DFT results

Hf4Nb4InGa (Cmmm) by r²SCAN (remark: without LO-TO splitting) => maximum zone-center phonon frequency (no LO-TO splitting) 224 1/cm
Nb7Au (P4/mmm), at 8 GPa by MACE-MPA-0 (machine-learned potential) (remark: without LO-TO splitting) => maximum zone-center phonon frequency (no LO-TO splitting) 234 1/cm
Nb₇Pt (No. 139) by HSE06 (remark: without LO-TO splitting) => maximum zone-center phonon frequency (no LO-TO splitting) 250 1/cm
BaMg4Sn2Si (P4/mmm), on the lattice of BaMg4Ge2Si by r²SCAN (remark: without LO-TO splitting) => maximum zone-center phonon frequency (no LO-TO splitting) 334 1/cm
CaCN₂ (No. 166) by PBEsol (remark: without LO-TO splitting) => maximum zone-center phonon frequency (no LO-TO splitting) 2074 1/cm [observed: highest zone-centre phonon = 2031 cm⁻¹ (powder, IR absorption)]
CsGeTeS2 (P1) by r²SCAN (remark: without LO-TO splitting) => maximum zone-center phonon frequency (no LO-TO splitting) 481 1/cm
Pd₂Ni₄ZnCd₅ (No. 139), at 3 GPa by PET-OMAD-S (machine-learned potential) (remark: without LO-TO splitting) => maximum zone-center phonon frequency (no LO-TO splitting) 242 1/cm
MgBi4O8 (P-1), +1% biaxial strain in the (001) plane by r²SCAN (remark: without LO-TO splitting) => maximum zone-center phonon frequency (no LO-TO splitting) 551 1/cm
CoPd₃ (No. 123), +2% biaxial strain in the (001) plane, other dimensions held by SOGGA (remark: without LO-TO splitting) => maximum zone-center phonon frequency (no LO-TO splitting) 237 1/cm
MnPbAl2 (I4/mmm), on the lattice of MnGaAl2 by PBEsol (remark: without LO-TO splitting) => maximum zone-center phonon frequency (no LO-TO splitting) 396 1/cm
orthorhombic Sb₂S₃ by LDA (remark: without LO-TO splitting) => maximum zone-center phonon frequency (no LO-TO splitting) 322 1/cm
TiW₃B₄ (No. 25) by PET-OMAD-S (machine-learned potential) (remark: without LO-TO splitting) => maximum zone-center phonon frequency (no LO-TO splitting) 669 1/cm
Cd3Hg2Se5 (I-4m2), +2% uniaxial strain along [100] by PBEsol (remark: without LO-TO splitting) => maximum zone-center phonon frequency (no LO-TO splitting) 184 1/cm
SrPtSi₃ (No. 107) by HSE06 (remark: without LO-TO splitting) => maximum zone-center phonon frequency (no LO-TO splitting) 388 1/cm
FeRu3Ga12 (Amm2), +2.4% biaxial strain in the (001) plane by PET-MAD-S 1.6 (machine-learned potential) (remark: without LO-TO splitting) => maximum zone-center phonon frequency (no LO-TO splitting) 321 1/cm
Mo₂TiS₅Se (No. 8), on the lattice of Hf2TiS5Se by r²SCAN+rVV10 (remark: without LO-TO splitting) => maximum zone-center phonon frequency (no LO-TO splitting) 421 1/cm
Ba₂AgAuO₄ (No. 12), +3.38% shear strain between [100] and [001] by r²SCAN (remark: without LO-TO splitting) => maximum zone-center phonon frequency (no LO-TO splitting) 550 1/cm
Co₂Pt₂NiAl (No. 99) by EAM (force field) (remark: doubtful: it relaxed to a cell whose proportions differ from the given one's by over 8%; without LO-TO splitting) => maximum zone-center phonon frequency (no LO-TO splitting) 289 1/cm
Cd4HgS4Te (I-4m2) by r²SCAN (remark: without LO-TO splitting) => maximum zone-center phonon frequency (no LO-TO splitting) 273 1/cm
Sn₃Ge₈Si (No. 156) by optB88-vdW (remark: without LO-TO splitting) => maximum zone-center phonon frequency (no LO-TO splitting) 346 1/cm
Ga₆N₂P₂SbAs (No. 1), on the lattice of Al6N2P2SbAs by r²SCAN (remark: without LO-TO splitting) => maximum zone-center phonon frequency (no LO-TO splitting) 607 1/cm
SrPtSn₂Si (No. 107) by HSE06 (remark: without LO-TO splitting) => maximum zone-center phonon frequency (no LO-TO splitting) 358 1/cm
CdSnSe₂ (No. 123) by WC (remark: without LO-TO splitting) => maximum zone-center phonon frequency (no LO-TO splitting) 133 1/cm
PbGe (No. 12), at 2 GPa by PET-MAD-S 1.6 (machine-learned potential) (remark: without LO-TO splitting) => maximum zone-center phonon frequency (no LO-TO splitting) 260 1/cm